{"formula": "cubic MgO2", "case": "-1.5% biaxial strain parallel to (001), zero out-of-plane strain", "observed": "MgO2 (Pa-3): optical gap = 4.41 eV (nanostructure, UV-Vis absorption)", "xc": "optB88-vdW", "calculated energy band gap [eV]": 3.8}